According to PW91, a 2D form of PdTa2S5Se (uniaxially strained by +3% along a shortest lattice vector, transverse dimensions unchanged) has a density of states within about 0.2 eV of the Fermi level of 0.146 states/eV per atom.

At the PBE level, L12 FeNi3 (space group Pm-3m) (+1.5% axial strain in the [111] direction) shows a density of states within about 0.2 eV of the Fermi level of 0.769 states/eV per atom, a mean Fermi velocity of 3.108 10⁵ m/s, a spin polarisation near the Fermi level of -60.95 %, a largest spin moment on one atom of 2.908 μB, an energy relative to the unstrained cell of 2.239 meV/atom and a uniaxial stress, positive in tension of 4.485 GPa. Experimentally, unstrained FeNi3 (Cu3Au type (L1_2), Pm-3m) has an ordered moment of 2.97 μB (for Fe, 298 K, neutron diffraction and magnetization).

According to PW91, ordered Ta0.5Nb0.5Co3 (space group P4/mmm) (+1.6% axial strain in the [001] direction) has a density of states within about 0.2 eV of the Fermi level of 1.074 states/eV per atom.

According to PBEsol, PbGe4 (space group I-4m2) (remark: doubtful) has a density of states within about 0.2 eV of the Fermi level of 0.121 states/eV per atom.

According to AM05, SiGe (space group P63/mmc) has a density of states within about 0.2 eV of the Fermi level of 0.346 states/eV per atom and a mean Fermi velocity of 11.72 10⁵ m/s.

At the PBE level, a 2D form of WReS4 (+2% equibiaxial in-plane strain) shows a density of states within about 0.2 eV of the Fermi level of 0.551 states/eV per atom, an energy relative to the unstrained cell of 6.133 meV/atom and a mean in-plane stress, positive in tension of 1.489 N/m.

According to PBE, MnB2 (space group P6/mmm) (shear strain of +2.25% between the [11-20] and [0001] directions) (remark: not the ground state) has a density of states within about 0.2 eV of the Fermi level of 0.319 states/eV per atom, a mean Fermi velocity of 4.749 10⁵ m/s, a spin polarisation near the Fermi level of 1.17 %, a largest spin moment on one atom of 1.816 μB, an energy relative to the unstrained cell of 1.585 meV/atom and a shear stress of 2.982 GPa. In the lab, unstrained MnB2 (P6/mmm) shows an ordered moment of 2.6 μB (powder, for Mn, neutron diffraction).

According to optB88-vdW, Zr5Al2C3 (space group R-3m) (-3% axial strain in the [11-20] direction) has a density of states within about 0.2 eV of the Fermi level of 0.318 states/eV per atom.

At the r2SCAN+rVV10 level, PbTiO2Te (space group I4mm) shows a density of states within about 0.2 eV of the Fermi level of 0.275 states/eV per atom.

According to PBEsol, InGa2N2As (space group P3m1) (-2% biaxial strain in the (11-20) plane) has a density of states within about 0.2 eV of the Fermi level of 0.112 states/eV per atom, an energy relative to the unstrained cell of 8.671 meV/atom and a mean in-plane stress, positive in tension of -4.397 GPa.

At the LDA level, Tl3RuF6 (space group Fm-3m) shows a density of states within about 0.2 eV of the Fermi level of 0.747 states/eV per atom, a spin polarisation near the Fermi level of -99.93 % and a largest spin moment on one atom of 0.624 μB.

According to PBEsol, C15 Au2Na (in the unit cell of Au2Bi) has a density of states within about 0.2 eV of the Fermi level of 0.242 states/eV per atom, a shear modulus (Hill average) of 24.45 GPa, a Young's modulus (Hill average) of 65.07 GPa, an elastic constant C11 of 87.93 GPa, an elastic constant C12 of 51.91 GPa and an elastic constant C44 of 30.01 GPa.

At the r2SCAN level, Nb3Zr2N5 (space group R-3m) shows a density of states within about 0.2 eV of the Fermi level of 0.389 states/eV per atom.

At the optB88-vdW level, Ni2CoSn (space group Fm-3m) shows a density of states within about 0.2 eV of the Fermi level of 1.588 states/eV per atom, a mean Fermi velocity of 1.892 10⁵ m/s, a spin polarisation near the Fermi level of -64.13 % and a largest spin moment on one atom of 1.432 μB.

At the LAK level, WPI (space group P-6m2) shows a density of states within about 0.2 eV of the Fermi level of 0.517 states/eV per atom.

At the WC level, Ti3In (space group P63/mmc) (on the lattice of Ti3Al) (remark: doubtful) shows a density of states within about 0.2 eV of the Fermi level of 0.754 states/eV per atom.

At the optB88-vdW level, NbWTe4 (space group P-6m2) shows a density of states within about 0.2 eV of the Fermi level of 0.548 states/eV per atom.

At the MS2 level, B2 AuMn (space group Pm-3m) (remark: not the ground state) shows a density of states within about 0.2 eV of the Fermi level of 0.446 states/eV per atom, a mean Fermi velocity of 8.667 10⁵ m/s, a spin polarisation near the Fermi level of -33.29 % and a largest spin moment on one atom of 3.961 μB. In the lab, AuMn (CsCl type, tetragonally distorted at room temperature, P4/mmm) shows an ordered moment of 4.6 μB (for Mn, extrapolated to 0 K).

At the r2SCAN level, Zr3NbC4 (space group R-3m) (-2% biaxial strain parallel to (0001)) shows a density of states within about 0.2 eV of the Fermi level of 0.244 states/eV per atom, an energy relative to the unstrained cell of 18.20 meV/atom and a mean in-plane stress, positive in tension of -11.74 GPa.

According to PBEsol, Hg2SnS2Te (space group Imm2) has a density of states within about 0.2 eV of the Fermi level of 0.315 states/eV per atom.

According to PBEsol, HfCo2Si (space group P4/mmm) (-0.5% uniaxial strain along [110]) has a density of states within about 0.2 eV of the Fermi level of 0.693 states/eV per atom, an energy relative to the unstrained cell of 0.195 meV/atom and a uniaxial stress, positive in tension of -1.000 GPa.

At the PBEsol level, CsGaRe2O6 (space group P4/mmm) (shear strain of +2.25% between the [100] and [001] directions) shows a density of states within about 0.2 eV of the Fermi level of 0.568 states/eV per atom, an energy relative to the unstrained cell of 1.124 meV/atom and a shear stress of 1.203 GPa.

At the r2SCAN level, L12 Pt3Al shows a density of states within about 0.2 eV of the Fermi level of 0.635 states/eV per atom and a mean Fermi velocity of 4.049 10⁵ m/s.

According to LDA, α-Ta has a density of states within about 0.2 eV of the Fermi level of 1.285 states/eV per atom and a mean Fermi velocity of 6.288 10⁵ m/s.